{"compound": "CaPb2O5", "space_group": "P-1", "method": "PBEsol", "volume per atom [Å³/atom]": 14.7}
{"compound": "Mg2Cd2HgS5", "space_group": "Cm, No. 8", "method": "r2SCAN", "volume per atom [Å³/atom]": 24.4}
{"compound": "Ba4Ca8Al3Pb", "space_group": "Cm, No. 8", "method": "PBEsol", "volume per atom [Å³/atom]": 38.3}
{"compound": "Cd2MgZnTe4", "space_group": "Amm2, No. 38", "method": "r2SCAN", "volume per atom [Å³/atom]": 33.1}
{"compound": "Hg2Zn3S4Se", "space_group": "I-4m2, No. 119", "method": "PET-OMat-S (machine-learned potential)", "volume per atom [Å³/atom]": 23.4}
{"compound": "Cr3Pd", "space_group": "Pm-3n, No. 223", "method": "HSE06", "volume per atom [Å³/atom]": 12.1}
{"compound": "AgCu5", "space_group": "Amm2, No. 38", "method": "PBEsol", "volume per atom [Å³/atom]": 12.3}
{"compound": "In3Ga5P4As4", "space_group": "Cm", "method": "r2SCAN", "volume per atom [Å³/atom]": 23.5}
{"compound": "TiMoVO6", "space_group": "P4_2nm, No. 102", "method": "MACE-MPA-0 (machine-learned potential)", "remark": "doubtful: it relaxed to a cell whose proportions differ from the given one's by over 8%", "volume per atom [Å³/atom]": 11.1}
{"compound": "HfZrVTe6", "space_group": "R3, No. 146", "method": "rVV10", "volume per atom [Å³/atom]": 29.8}
{"compound": "ordered MgS0.5Se0.5", "space_group": "Pmmn, No. 59", "method": "PBEsol", "volume per atom [Å³/atom]": 18.8}
{"compound": "LuZn2", "space_group": "Imma", "method": "PET-OMAD-S (machine-learned potential)", "volume per atom [Å³/atom]": 18.2}
{"compound": "K2SeSO8", "space_group": "P1", "method": "HSE06", "remark": "doubtful: it relaxed to a cell whose proportions differ from the given one's by over 8%", "volume per atom [Å³/atom]": 17.2}
{"compound": "ZrGeO4", "space_group": "I4_1/amd, No. 141", "method": "r2SCAN", "volume per atom [Å³/atom]": 11.8, "measured": "ZrGeO4 (I41/a): volume 10.41 Å³/atom (diffraction)"}
{"compound": "Bi2Se3", "space_group": "P-3m1, No. 164", "method": "HSE06+D3", "volume per atom [Å³/atom]": 29.8, "measured": "Bi2Se3 (R-3m): volume 28.38 Å³/atom (diffraction)"}
{"compound": "La3Si2C2", "space_group": "I4/mmm", "method": "PBEsol", "volume per atom [Å³/atom]": 20.7}